Calculated properties

According to PBEsol+DMFT, VW3 [Fm-3m] has a calculated band gap of 0.0 eV. According to GW (G₀W₀@r²SCAN), the (010) face of InAlPSb [Cc] (12.7 Å thick) has a calculated band gap of 1.8 eV. At the HSE06 level, PtSn2 [P21/c] shows a calculated band gap of 0.0 eV. At the HSE12s level, Fe3AlSi2 [P4/mmm] shows a calculated band gap of 0.0 eV. At the r2SCAN level, the (10-10) face of Mg2Ga [P-62m] (20.1 Å thick) shows a calculated band gap of 0.0 eV. According to r2SCAN, a (100) film of SrPd4Si4 (about 8 Å thick (on the ordered crystal's own axes), with Cu for the outermost Pd) has a calculated band gap of 0.0 eV. At the PBEsol level, the (010) face of R-Nb2O5 (7.6 Å thick) shows a calculated band gap of 2.4 eV. In experiments on bulk Nb2O5 (phase not stated), the band gap is 3.48 eV. According to HSE06, In8N4P2SbAs [Cm] has a calculated band gap of 0.0 eV. According to rVV10, LaHCl2 [R3m] has a calculated band gap of 4.0 eV. At the r2SCAN level, VNiGa2 [P4/mmm] shows a calculated band gap of 0.0 eV. According to HSE06, the (100) surface of Rb2NaLaF6 [I4/m] (12.7 Å film) has a calculated band gap of 6.6 eV. At the MVS level, NdOBr [P4/nmm] shows a calculated band gap of 1.7 eV. According to HSE06, CaMg2CdTe4 [I4/mmm] has a calculated band gap of 0.8 eV. According to PBEsol, Ta3NbC [C2/m] has a calculated band gap of 0.0 eV. According to AM05, the (10-10) face of Zr6SnBi2 [P-62m] (13.3 Å thick) has a calculated band gap of 0.0 eV. At the PBEsol level, the (001) face of RhPt2Pd8 [C2/m] (11.8 Å thick) shows a calculated band gap of 0.0 eV. According to HSE06, the (100) face of Zn3SSe2 [I-4m2] (7.8 Å thick) has a calculated band gap of 3.0 eV. According to SCAN+rVV10, LaCN2F [P21/m] has a calculated band gap of 3.4 eV. According to HISS, the (100) surface of MgZn2Se2Te [Imm2] (8.3 Å film) has a calculated band gap of 3.5 eV. At the r2SCAN level, Ti2CoIr3 [R-3m] shows a calculated band gap of 0.0 eV. According to HSE06, the (100) face of La5IrGa2 [Pbam] (15.8 Å thick) has a calculated band gap of 0.0 eV. According to optPBE-vdW, the (100) face of WMo8 [I4/mmm] (9.4 Å thick) has a calculated band gap of 0.0 eV. According to HSE06+D3(BJ), a sheet of ZrTe3 [P21/m] (1 monolayer) has a calculated band gap of 0.0 eV. As measured, bulk ZrTe3 (monoclinic, P21/m) has a band gap of 0 eV (a metal, no gap). At the HSE06 level, a (10-10) film of MgIr2Sn2 (~12 Å thick, indexed on the ordered crystal's axes, outermost Ir replaced by Ru) shows a calculated band gap of 0.0 eV. According to HSE06+D3, a sheet of SnSSe [C2/c] (3 layers) has a calculated band gap of 1.8 eV. As measured, SnSSe (alloy, P-3m1) has a band gap of 1.59 eV (nanostructure, diffuse reflectance). According to HSEsol+SOC, a (100) film of W5Mo4 (~9 Å thick) has a calculated band gap of 0.0 eV. According to HSE06, the (0001) face of Fe3As [P63/mmc] (10.5 Å thick) has a calculated band gap of 0.0 eV. At the HSEsol level, the (110) surface of Hf2NbCN2 [I4mm] (11.2 Å film) shows a calculated band gap of 0.0 eV. At the HSE06 level, the (11-20) surface of YRh2PdGa4 [R-3m] (10.5 Å film) shows a calculated band gap of 0.0 eV. At the LDA level, the (010) face of CdZn2S3 [Cc] (17.6 Å thick) shows a calculated band gap of 1.7 eV. At the BEEF-vdW level, the (0001) surface of Pd3Cu [P63/mmc] (11.1 Å film) shows a calculated band gap of 0.0 eV. At the DD-r²SCANH level, MgAl2S4 [I-42m] shows a calculated band gap of 4.8 eV. Experimentally, MgAl2S4 (Pnma) has a band gap of 4.33 eV (single crystal, 13 K, optical absorption).